compound, space group, system, theory, remark, result, experiment
W4S5Se3, Cm, Cm order with 55% unlike pairs, PBE+D3(BJ), -, total energy with respect to the Cm configuration with 45% unlike-atom pairs -0.279 meV atom⁻¹, -
ZrVS4, P-6m2, -1% biaxial strain in the (0001) plane, PBE+D3(BJ), -, density of states within about 0.2 eV of the Fermi energy 0.317 states/eV per atom; spin polarization near E_F -50.81 %; maximum local spin moment 0.709 μB; total energy per atom referenced to zero strain 2.360 meV atom⁻¹; mean in-plane stress σ_∥ (positive = tensile) -2.040 GPa, -
osbornite (TiN), -, uniaxial strain ∥ [001]: +0.5%, GFN1-xTB (tight binding), -, lowest q = 0 optical phonon frequency ν_opt (minus sign if imaginary) 270.3 1/cm, -
β-NaS, -, at 2 gigapascals, r2SCAN, -, direction-averaged hole mass m_h (harmonic mean) 0.984 m_e, -
trigonal AlSbO4, P3_121, "(0001) biaxial strain, ε = -1.5%", PBE+D3, -, total energy per atom referenced to zero strain 0.957 meV atom⁻¹; mean in-plane stress σ_∥ (positive = tensile) -0.731 GPa, -
BiInSe3, -, "two-dimensional (2D) nanosheet, uniaxial strain of +2.4% in the sheet plane, transverse to the shortest primitive vector", HSE06@PBE, -, CBM depth below vacuum 4.88 eV, -
hexagonal Sc2InAlO6, P-6m2, -, vdW-DF2, -, "calculated direct gap E_g,dir 2.801 eV", -
H2CdO2, P-3m1, -, PBE+D3(BJ), without LO-TO splitting, highest optical phonon frequency at Γ 3684 1/cm, "highest zone-centre phonon = 3607 cm⁻¹ (powder, infrared absorption)"
orthorhombic HfZrTiN3, Imm2, "(001) biaxial strain, ε = +1.6%", PET-MAD-S 1.6 (machine-learned potential), -, cell volume per atom 11.4 Å3/atom, -
hexagonal ReO3, P6_322, "(0001) biaxial strain, ε = -3%", PBEsol, without LO-TO splitting, highest optical phonon frequency at Γ 945 1/cm, -
monoclinic CoNi3GeSi3, Pm, -, WC, doubtful: it includes the strain energy of another functional's geometry, ΔH_f -0.52 eV atom⁻¹, -
MgAg2Sc, Fm-3m, -, PET-OMat-S (machine-learned potential), -, B_0 73 GPa, -
orthorhombic CdMg2ZnO4, Amm2, -, PBEsol, -, calculated band-gap energy 1.45 eV, -
orthorhombic BaCr2F10, Fmm2, -, r2SCAN, -, maximum local spin moment 1.970 μB, -
orthorhombic PdAuSn8, C222, -, PBEsol, -, lattice parameter along the a axis 6.502 Å; lattice parameter b 11.58 Å; lattice constant c 6.432 Å; mass density 8.594 g/cc; average distance from each atom to its closest neighbor 2.796 Å; shortest Sn–neighbor distance in the first coordination shell 2.788 Å, -
rhombohedral Li2SbNbO6, R-3, -, vdW-DF-C09, -, cell volume per atom 10.7 Å3/atom, -
rhombohedral Hf2Cr3CN4, R-3m, using the Hf2Ti3CN4 cell parameters, PBEsol, -, calculated band-gap energy 0.00 eV, -
Mo2SSe3, -, "sheet, +1.6% uniaxial strain along a shortest lattice vector", HSE06@PBE, doubtful, CBM depth below vacuum 3.34 eV, -
hexagonal Ti3Co3Ge2Si, P-62m, "(0001) biaxial strain, ε = +0.5%", PBE, "doubtful: the average over energy may be far from the value at the Fermi level itself, and can even change the other way", density of states within about 0.2 eV of the Fermi energy 0.860 states/eV per atom, -
trigonal ordered Na1.5Li1.5Sb, P3m1, -, PBE, -, mass density 2.783 g/cc; average distance from each atom to its closest neighbor 2.943 Å; lattice parameter along the a axis 5.064 Å; lattice constant c 8.955 Å; average Sb-site bond length (11 nearest neighbors) 3.136 Å, -
rhombohedral ordered Zn0.5Cd0.5Te, R3m, -, PBE, -, cell volume per atom 32.5 Å3/atom, -
tetragonal Na2Mg2CS, P4mm, "(001) biaxial strain, ε = -1.5%", PBEsol, -, total energy per atom referenced to zero strain 2.511 meV atom⁻¹; mean in-plane stress σ_∥ (positive = tensile) -1.505 GPa, -
hexagonal Ru6GaSn, P-6m2, -, SevenNet-l3i5 (machine-learned potential), -, cell volume per atom 14.8 Å3/atom, -
orthorhombic ordered Mg0.4Zn0.6O, Imm2, "(010) biaxial strain, ε = -1.5%", r2SCAN, -, cell volume per atom 11.6 Å3/atom, -